Simulation summary

PBEsol predicts that LiNiBC (P4/nmm) (remark: doubtful: the cell is unstable against strain in DFT) has a C11 of 56.67 GPa, a C12 of 116.3 GPa, a C13 of 69.00 GPa, a C33 of 79.37 GPa and a C44 of -72.31 GPa. PBE gives SrPb3 (Pm-3m, no. 221) a mean atomic volume of 33.2 A^3/atom. Experimentally, SrPb3 (P4/mmm) has a volume of 30.84 Å³/atom (diffraction). LDA predicts that B2 CoGa (Pm-3m, no. 221) has a density of electronic states g(E) within roughly 0.2 eV on either side of the Fermi level of 0.599 states/eV per atom and an average electron speed at the Fermi level of 2.853 10⁵ m/s. PET-OMat-S (machine-learned potential) predicts that Pd (Fm-3m, no. 225) (-3% biaxial strain in the (001) plane) has a mean atomic volume of 15.1 A^3/atom. Experiment gives unstrained Pd (Fm-3m) a volume of 14.75 Å³/atom (diffraction). PBEsol predicts that HfIr3 (Pm-3m) has a density of electronic states g(E) within roughly 0.2 eV on either side of the Fermi level of 0.680 states/eV per atom, an average electron speed at the Fermi level of 5.067 10⁵ m/s, a direction-averaged Drude plasma frequency of 6.019 eV and a ρ × λ (directional average) of 7.832 10⁻¹⁶ Ω m². r2SCAN predicts that AlCu (P-6m2, no. 187) has a 300 K lattice-scattering resistivity in the basal plane of 7.499 μΩ·cm, a phonon-limited resistivity along the c axis at room temperature of 6.502 μΩ·cm, an electron-phonon mass enhancement parameter λ of 0.226 and an electron mean free path at room temperature of 21.63 nm. Experiment gives AlCu (C2/m) a resistivity of 11.4 μΩ cm. Experiment gives AlCu (body-centered orthorhombic) a resistivity of 11.4 μΩ cm. PBE gives zincblende GaSb (F-43m, no. 216) (at 2 GPa) a calculated direct gap Eg,dir of 0.328 eV. Experiment gives GaSb (F-43m) at ambient pressure a band gap of 0.73 eV (298 K). PBEsol gives rutile GeO2 (P4_2/mnm, no. 136) (+4.5% biaxial strain in the (100) plane) a Hill shear modulus of 119.0 GPa, an isotropic Young's modulus in the Voigt–Reuss–Hill (VRH) scheme of 294.2 GPa, an E_strained − E_unstrained of 44.62 meV/atom, an average in-plane stress (σxx + σyy)/2 (tensile > 0) of 16.48 GPa and a ν (Hill average) of 0.236. In experiments on unstrained GeO2 (tetragonal, P42/mnm), the shear modulus is 150 GPa, the Young's modulus is 378 GPa and the Poisson's ratio is 0.26 (isotropic average). LDA predicts that MgZnO2 (P3m1, no. 156) (+4.5% uniaxial strain along [0001], other dimensions held) (remark: doubtful) has a directional harmonic mean hole mass ⟨1/mh*⟩⁻¹ of 0.737 m₀. r2SCAN gives hcp Lu (at 8 GPa) a lowest q = 0 optical phonon frequency ν_opt (minus sign if imaginary) of 78.07 cm-1, a 300 K lattice-scattering resistivity in the basal plane of 65.76 μΩ·cm, a phonon-limited resistivity along the c axis at room temperature of 28.43 μΩ·cm, an electron-phonon mass enhancement parameter λ of 0.820 and an electron mean free path at room temperature of 2.175 nm. Experimentally, Lu (P63/mmc) at ambient pressure has a resistivity of 76.6 μΩ cm (in the basal plane, 295 K, handbook value), a resistivity of 34 μΩ cm (single crystal, along c, at standard temperature) and an electron–phonon coupling constant of 0.31. PBEsol gives cubic BAs (+4.5% uniaxial strain along [111]) a ν (Hill average) of 0.120, an isotropic aggregate VP of 7.451 km/s, a transverse sound velocity vt of the polycrystalline aggregate of 4.895 km/s and an elastic Debye temperature θD of 661.4 K. In the lab, unstrained BAs (F-43m) shows a Debye temperature of 668 K (single crystal, calorimetric, low-temperature heat capacity). In the lab, unstrained BAs (cubic, F-43m) shows a Poisson's ratio of 0.22. PBEsol predicts that c-BN (-1.5% biaxial strain in the (001) plane) has a D_calc of 3.595 g/cm^3, an avg. NN distance rNN of 1.550 angstrom, a shortest B nearest-neighbour distance of 1.550 angstrom, a distance from boron to the furthest atom in its first coordination sphere of 1.550 angstrom and an ε⊥ (normal to the (001) plane) of 0.685 %. When unstrained BN (cubic, F-43m) is measured, the density is 3.47 g/cm³ (298 K).